## SrZr(AsO4)2 (P-3m1, no. 164)
DFT (r2SCAN) results
mean atoms-in-molecules (AIM) charge on Sr: 1.71 e
mean atoms-in-molecules (AIM) charge on Zr: 2.79 e
mean atoms-in-molecules (AIM) charge on As: 2.89 e
mean atoms-in-molecules (AIM) charge on O: -1.28 e

## BaNiAl4 (Cmcm, no. 63)
DFT (r2SCAN) results
electronic density of states at the Fermi level N(EF): 0.35 per eV per atom

## Sn5As4S (I4/mmm, no. 139)
DFT (r2SCAN) results
absorptive part of the interband relative permittivity at 0.5 eV: 111
absorptive part of the interband relative permittivity at 0.75 eV: 47
absorptive part of the interband relative permittivity at 1 eV: 19
absorptive part of the interband relative permittivity at 1.25 eV: 19
absorptive part of the interband relative permittivity at 1.5 eV: 20
absorptive part of the interband relative permittivity at 2 eV: 43

## CaRh4Sb2 (P42/mnm, no. 136)
DFT (r2SCAN) results
intensity reflection coefficient at 450 nm: 54 %
intensity reflection coefficient at 550 nm: 60 %
intensity reflection coefficient at 633 nm: 64 %
intensity reflection coefficient at 650 nm: 63 %

## K3TmV2O8 (P-3m1, no. 164)
DFT (r2SCAN) results
cell volume per atom: 16.0 Å3/atom
expt.: volume 16.29 Å³/atom (293 K, diffraction)

## Mo3Al8 (C2/m, no. 12)
DFT (r2SCAN) results
L* (CIELAB colour): 76
CIELAB a*: 0.00
CIE 1976 b* coordinate: -2
C*ab: 2

## Ba3Rh7In2 (R-3m, no. 166)
DFT (r2SCAN) results
unscreened free-electron (Drude) plasma energy: 2.45 eV
smallest eigenvalue of the unscreened plasma frequency tensor: 1.95 eV
energy of the lowest-lying plasmon: 11.24 eV
plasmonic quality factor −ε1/ε2 at 633 nm: 0.30
opaque-surface solar absorptance α_sol: 40 %
T_vis of a 10 nm film: 25 %

## PdPt2Te2 (P-1)
DFT (r2SCAN) results
electron occupation of the 4d subshell per palladium atom: 9.3
DOS-weighted average of E − EF over occupied Pd 4d states: -3.34 eV
electron occupation of the 5d subshell per platinum atom: 9.0
DOS-weighted average of E − EF over occupied Pt 5d states: -3.33 eV
electron occupation of the 5s subshell per tellurium atom: 1.8
DOS-weighted average of E − EF over occupied Te 5s states: -12.39 eV